Calculated properties

r2SCAN meta-GGA gives BaPbO3 [Imma] an average volume per atom of 16 A^3/atom. In the lab, it shows a volume of 15.44 Å³/atom (diffraction). DFT (PBE) predicts that orthorhombic Ta2SrBaO6 [Amm2] (under 16 GPa) has an average volume per atom of 12 A^3/atom. MACE-MPA-0+D3(BJ) (machine-learned potential) predicts that orthorhombic zinc metasilicate [Ibam] (biaxial ε∥ = -1.5%, (001) plane) (remark: doubtful: it relaxed to a cell whose proportions differ from the given one's by over 8%) has an average volume per atom of 12 A^3/atom. Measurements on unstrained ZnSiO3 (C2/c) find a volume of 11.05 Å³/atom (diffraction). PET-OMat-S (machine-learned potential) gives tetragonal NbZrN2 [P4/mmm] an average volume per atom of 12 A^3/atom. SevenNet-l3i5 (machine-learned potential) gives inverse spinel magnesium gallium oxide [Imma] an average volume per atom of 11 A^3/atom. SevenNet-0 (machine-learned potential) gives TiCrCo2Sb2 [R3m] an average volume per atom of 17 A^3/atom. PBE+D3(BJ) gives hexagonal HfWSe2Te2 [P-6m2] (+2% [11-20] uniaxial strain) an average volume per atom of 23 A^3/atom. DFT-LDA predicts that Pb3SSeTe [P3m1] has an average volume per atom of 28 A^3/atom.